{"formula": "ω-Zr", "case": "at a temperature of 300 K", "xc": "r2SCAN meta-GGA", "remark": "metallic, and in good metals electrons carry most of the heat; the lattice part leaves out scattering by electrons, so may be too high", "electronic thermal conductivity by Wiedemann Franz at 300 K [W/(m K)]": 18, "lattice thermal conductivity [W/(m K)]": 11, "isotopically pure lattice thermal conductivity [W/(m K)]": 13, "lattice thermal conductivity in 100 nm grains [W/(m K)]": 8.3, "lattice thermal diffusivity [mm²/s]": 6.6, "isochoric heat capacity [MJ/(m³ K)]": 1.73, "heat capacity weighted anharmonic linewidth percent of frequency": 1.3, "expt.": "Zr (P63/mmc): thermal conductivity 21.4 W/(m K) (293 K)"}
{"formula": "tetragonal CuHg2AlSe4", "sg": "I-4", "case": "p-type transport", "xc": "HSE06 + SOC", "highest power factor over relaxation time (with a coefficient of at least 100 microvolt per K, 300 K) [×10¹⁰ W/(m K² s)]": 8.6}
{"formula": "rhombohedral RbNdS2", "sg": "R-3m", "case": "at a temperature of 600 K", "xc": "r²SCAN+rVV10", "median free path (heat carriers) [nm]": 11, "median speed (heat carriers) [km/s]": 2.1, "median lifetime (heat carriers) [ps]": 5.4}
{"formula": "LiCa4B3N6", "sg": "Im-3m", "case": "holes", "xc": "r²SCAN + SOC", "highest power factor over relaxation time (300 K) [×10¹⁰ W/(m K² s)]": 11, "highest power factor over relaxation time (600 K) [×10¹⁰ W/(m K² s)]": 30, "highest power factor over relaxation time (900 K) [×10¹⁰ W/(m K² s)]": 50}
{"formula": "orthorhombic C8H4CuN2O4", "sg": "Pnma", "xc": "r²SCAN+rVV10", "mean on site force constant (Cu) [N/m]": 192, "mean on site force constant (C) [N/m]": 792, "mean on site force constant (O) [N/m]": 396, "mean on site force constant (N) [N/m]": 667, "mean on site force constant (H) [N/m]": 237}
{"formula": "high-pressure delta-V2O5", "xc": "r2SCAN meta-GGA", "remark": "without LO-TO splitting", "top optical phonon [cm⁻¹]": 966, "expt.": "V2O5 (Pmmn): highest zone-centre phonon 992 cm⁻¹ (Raman spectroscopy)"}
{"formula": "BiZnInS4", "sg": "Imma", "xc": "r²SCAN + SOC", "remark": "The undoped crystal's own electrons and holes change the coefficient by 10 μV/K or more up to 10¹⁹ per cm³ at 900 K, and the second set's often at heavier doping and lower temperature too. Those values hang on the gap, and on giving electrons and holes the same relaxation time. r2SCAN usually makes a gap too narrow. HSE06 gives these bands a gap of 1.20 eV", "undoped conductivity over relaxation time (a, 600 K) [×10¹⁸ per Ω m s]": 0.0047, "undoped conductivity over relaxation time (a, 900 K) [×10¹⁸ per Ω m s]": 0.11, "undoped conductivity over relaxation time (b, 600 K) [×10¹⁸ per Ω m s]": 0.0038, "undoped conductivity over relaxation time (b, 900 K) [×10¹⁸ per Ω m s]": 0.089, "undoped conductivity over relaxation time (c, 600 K) [×10¹⁸ per Ω m s]": 0.0028, "undoped conductivity over relaxation time (c, 900 K) [×10¹⁸ per Ω m s]": 0.069}
{"formula": "A15 Nb3Te", "xc": "PBEsol + SOC", "plasma energy [eV]": 4.6, "root mean square Fermi speed [×10⁶ m/s]": 0.51, "coupling weighted logarithmic mean phonon energy [meV]": 19, "coupling weighted root mean square phonon energy [meV]": 21, "lambda times mean square phonon energy [meV²]": 250, "phonon energy below which half of lambda lies [meV]": 20}
{"formula": "monoclinic Ba2SiTe2S2", "sg": "P2_1/m", "xc": "r²SCAN and r²SCAN+rVV10", "highest polar longitudinal frequency [cm-1]": 527}
{"formula": "rhombohedral CrSe2", "sg": "R3m", "case": "at a temperature of 600 K", "xc": "r²SCAN+rVV10", "frequency below which heat is carried (50%) [cm-1]": 68, "frequency below which heat is carried (90%) [cm-1]": 115}
{"formula": "SrCaAuAs", "sg": "F-43m", "xc": "r²SCAN+rVV10", "highest phonon frequency [cm-1]": 209, "highest longitudinal phonon frequency at gamma [cm-1]": 183, "mean phonon frequency [cm-1]": 106, "Debye temperature of the mean phonon frequency [K]": 203, "widest phonon gap [cm-1]": 17, "zero point energy [meV/atom]": 19.7}
{"formula": "tetragonal Cd2SeS", "sg": "P-4m2", "xc": "r²SCAN+rVV10", "volume [Å³ per atom]": 27}